Simulation summary

* C-type lutetia: DFT-HSE06 electronic permittivity 3.61, refractive index 1.90, birefringence 0.000, reflectance below the gap 0.096, electronic polarisability 7.72 Å³ per formula unit; vs observed: electronic permittivity 4, refractive index 1.91 (polycrystal, at 1060 nm, prism method)